Formula; Space group; Functional; Volume [Å³ per atom]; expt.
NbTaLi2O6; R3, no. 146; PBEsol; 11.1; -
ordered InSe0.5S0.5; P-3m1, no. 164; PBE+D3(BJ); 27.9; -
Ga2In6Te3Se5; Pm, no. 6; PBE+D3(BJ); 30.1; -
Sn2Hf2Se3S5; Cm, no. 8; MACE-MPA-0+D3(BJ) (machine-learned potential); 23.1; -
GaInB2N4; Pm, no. 6; SevenNet-l3i5 (machine-learned potential); 9.4; -
ordered Sc0.5In0.5N; C2/m, no. 12; MACE-MPA-0 (machine-learned potential); 12.2; -
Cu3Mg; R-3m, no. 166; PET-OMAD-S (machine-learned potential); 13.2; -
ordered Sn0.75Ge0.25O2; I-42m, no. 121; MACE-MPA-0 (machine-learned potential); 11.2; -
ordered PdGe0.5Si0.5; Pmn2_1, no. 31; PBE; 15.8; -
Bi2Ca4S; Fmmm, no. 69; MACE-MPA-0 (machine-learned potential); 32.4; -
TaWSe4; C2/m; PBE+D3(BJ); 20.5; -
BeZrSi; P6_3/mmc, no. 194; PBEsol; 14.3; -
PtZrGe2; Pmn2_1, no. 31; MACE-MPA-0 (machine-learned potential); 18.5; -
Pb2ZrTiO6; I4mm; PET-OMAD-S (machine-learned potential); 13.3; -
WTeMo2O12; P4, no. 75; SevenNet-l3i5 (machine-learned potential); 13.8; -
Cs2Ge2I2ClBr3; P1; PET-OMat-S+D3(BJ) (machine-learned potential); 37.5; -
InAlPBi; R3m, no. 160; PBEsol; 28.3; -
GaMg2Li; Fm-3m, no. 225; PET-OMAD-S (machine-learned potential); 18.0; volume = 17.72 Å³/atom (diffraction)
diamond-cubic Ge; Fd-3m; SCAN; 22.9; volume = 22.63 Å³/atom (diffraction)
orthorhombic Sn2Ni3; -; PBE; 15.4; -
LuSi2NbO8; I-4m2, no. 119; r2SCAN; 10.8; -
GdInO3; C2/m; PBE; 15.0; GdInO3 (P63cm): volume = 14.27 Å³/atom (273 K, diffraction)
YPrH6; P4/mmm, no. 123; r2SCAN; 9.2; -
Sn2SiGeO8; Cmmm, no. 65; r2SCAN; 10.2; -
ZrHf2Se6; C2/m, no. 12; PBE+D3(BJ); 24.3; -
Na2KN9; C2/m, no. 12; PET-OMat-S (machine-learned potential); 17.0; -
defect chalcopyrite CdIn2Se4; I-4; revPBE; 31.8; -
La2B3C; Amm2; PBEsol; 17.8; -
Ga4Fe2WMoGe4; I-42m, no. 121; LDA; 15.2; -
BiNb3; Pm-3n, no. 223; PBE; 19.4; -
Sn2IrCuIn2; R-3m, no. 166; LDA; 20.8; -
TiGe2O6; C2; rigid-ion Morse (force field); 17.6; -